| crystal | symmetry | case | measured | method | remark | V/N [Å^3/atom] |
|---|---|---|---|---|---|---|
| TcNiPdSe6 | P312 | - | - | rev-vdW-DF2 | doubtful | 19.5 |
| Ni₂Zr₂GeSi | P4mm | - | - | r2SCAN+rVV10 | - | 15.3 |
| AlIn₂N₃ | I4̄m2 | -0.75% biaxial strain in the (001) plane | - | DFT (r2SCAN) | - | 13.6 |
| Al₂LuN₃ | Imm2 | - | - | hybrid DFT (HSE06) | - | 12.3 |
| Mg2Pd3In | R-3m | - | - | r2SCAN+D3(BJ)-ATM | - | 17.9 |
| KTlPb2Cl6 | R3 | +2% biaxial strain in the (10-10) plane | - | DFT (LDA) | - | 30.3 |
| Nb₃AsP₂ | P6̄m2 | - | - | PET-OMat-S (machine-learned potential) | - | 16.7 |
| Al₂HfSi | I4̄m2 | - | - | TPSS | - | 16.1 |
| MgAl2SiO6 | R-3 | - | - | DFT (PBEsol) | - | 9.0 |
| InTe | Immm | - | InTe (Fm-3m): volume 29.22 Å³/atom (diffraction) | PET-OMAD-S (machine-learned potential) | - | 29.0 |
| Sr2Mg3O5 | Immm | - | - | hybrid DFT (HSE06) | - | 12.9 |
| Zn₅S₄Te | R3m | at 4.5 GPa | - | Stillinger-Weber (force field) | - | 21.0 |
| NiSrF₆ | R3̄m | - | volume 12.02 Å³/atom (diffraction) | DFT (r2SCAN) | - | 12.1 |
| Ge₅C | P3̄m1 | - | - | GFN1-xTB (tight binding) | - | 20.5 |
| AlInPAs | R3m | +2% biaxial strain in the (0001) plane | - | PET-OMat-S (machine-learned potential) | - | 25.7 |
| Mn2GeS4 | I-42m | - | Mn2GeS4 (Pnma): volume 20.55 Å³/atom (diffraction) | DFT (PBEsol) | - | 20.6 |
| ScInAlN3 | P3m1 | -2.25% uniaxial strain along [1-100] | - | TPSS | - | 10.8 |
| TaLaO₄ | Cmc2₁ | - | volume 13.70 Å³/atom (diffraction) | DFT (PBEsol) | - | 13.5 |
| Pt₂S₃Te | P3m1 | - | - | rVV10 | - | 20.7 |
| In2GaAl2N5 | R3m | -1% uniaxial strain along [1-100] | - | SevenNet-0 (machine-learned potential) | - | 12.9 |
| zircon (ZrSiO₄) | - | - | volume 10.94 Å³/atom (diffraction) | vdW-DF-cx | - | 11.0 |
| Sn₄Ca₄SrBa₃ | Pm | - | - | DFT (PBEsol) | - | 35.9 |
| Ga₃AlPt₄ | Im3̄m | - | - | PET-OMat-S (machine-learned potential) | - | 15.2 |
| ZnNiSi | P4₂/mmc | - | - | DFT (LDA) | - | 13.4 |